At the r2SCAN+D3(BJ) level, an isolated sheet of monoclinic Bi3SbS2Te4 [Pm, #6] (1-layer) shows a computed band gap E_g of 0.87 eV.

At the HISS level, the (010) surface plane of monoclinic RbTlCdSe2 [C2/m, #12] (6.6 Å thick) shows a computed band gap E_g of 2.51 eV.

According to HSE06, the (010) surface plane of monoclinic Al5As2Sb3 [Cm, #8] (6.3 Å thick) has a computed band gap E_g of 0.65 eV.

According to r²SCAN, the (100) surface of BaAu2InBi [I-4m2] (7.0 Å film) has a computed band gap E_g of 0.00 eV.

According to HSE06, the (010) surface plane of monoclinic Ba2SrReO6 [C2/m, #12] (6.0 Å thick) has a computed band gap E_g of 0.00 eV.

According to HSE06, the (100) surface of Ag2Ga2SSe3 [C2] (5.4 Å film) has a computed band gap E_g of 2.51 eV.

According to CAM-B3LYP, triclinic Ir4P3N5 [P1, #1] has a computed band gap E_g of 3.76 eV.

At the HISS level, the (110) surface plane of tetragonal Ta5Ru3 [P4/mmm, #123] (6.7 Å thick) shows a computed band gap E_g of 0.00 eV.

At the r²SCAN level, orthorhombic In3GaAsPSb2 [Amm2, #38] shows a computed band gap E_g of 0.00 eV.

At the HSE12s level, the (110) surface plane of tetragonal MoCu5 [P4/mmm, #123] (3.6 Å thick) shows a computed band gap E_g of 0.00 eV.

According to HSE06, TbScGe [I4/mmm] has a computed band gap E_g of 0.00 eV.

Experimentally, bulk Al2O3 (α, R-3c) has a band gap of 8.7 eV (single crystal). According to HSE06, the (010) surface plane of monoclinic aluminum oxide [P21/c, #14] (12.0 Å thick) has a computed band gap E_g of 5.01 eV.

At the r²SCAN level, the (100) surface of HfIr8 [I4/mmm] (8.2 Å film) shows a computed band gap E_g of 0.00 eV.

As measured, bulk Sr2ScO3F (K2MgF4-type layered perovskite, I4/mmm) has a band gap of 5.38 eV (powder, diffuse reflectance spectroscopy). According to r²SCAN, the (100) surface plane of tetragonal Sr2ScO3F [P4/nmm, #129] (8.0 Å thick) has a computed band gap E_g of 3.71 eV.

Experimentally, Mg2Ge (Fm-3m) has a band gap of 0.55 eV (polycrystal, thermal gap, extrapolated to 0 K). According to HSE06, hexagonal magnesium germanide [P-62m, #189] has a computed band gap E_g of 0.00 eV.

According to HSE06, the (100) surface of SrIrGe3 [I4mm] (11.1 Å film) has a computed band gap E_g of 0.00 eV.

According to sX-LDA, tetragonal Mg2PdSn2 [I41/amd, #141] has a computed band gap E_g of 0.00 eV.

According to HSEsol+SOC, the (100) surface plane of tetragonal BaAu3Si [I4mm, #107] (4.7 Å thick) has a computed band gap E_g of 0.00 eV.

At the LDA level, rhombohedral YRhAl4Ge2 [R-3m, #166] shows a computed band gap E_g of 0.00 eV.

According to HISS, the (010) surface plane of monoclinic InAuAs2 [C2/m, #12] (7.4 Å thick) has a computed band gap E_g of 0.00 eV.

At the HSE06 level, the (010) surface plane of orthorhombic Sc6NiGa5 [Cmmm, #65] (6.9 Å thick) shows a computed band gap E_g of 0.00 eV.

According to LDA, the (110) surface plane of monoclinic YHOSe [P21/m, #11] (12.5 Å thick) has a computed band gap E_g of 1.78 eV.

According to HSE06, a (100) film of AgCu4Al2 (about 8 Å thick (on the ordered crystal's own axes)) has a computed band gap E_g of 0.00 eV.

According to rVV10, trigonal manganese(II) fluorosulfate [P-3, #147] has a computed band gap E_g of 2.63 eV.